Calculated properties

AlInGaBAs4 (#6), under 3 GPa | DD-r2SCANH | calculated bandgap 1.00 eV
ZrTiHf2O8 (#21) | r2SCAN+D3(BJ)-ATM | calculated bandgap 3.44 eV
NaAlPb2O6 (#146) | DFT-HSE06 | calculated bandgap 1.82 eV
pyrite-type RuTe2, under 3 GPa | HSEsol | calculated bandgap 0.64 eV; vs observed: RuTe2 (Pa-3) at ambient pressure: band gap = 0.39 eV (single crystal, optical absorption)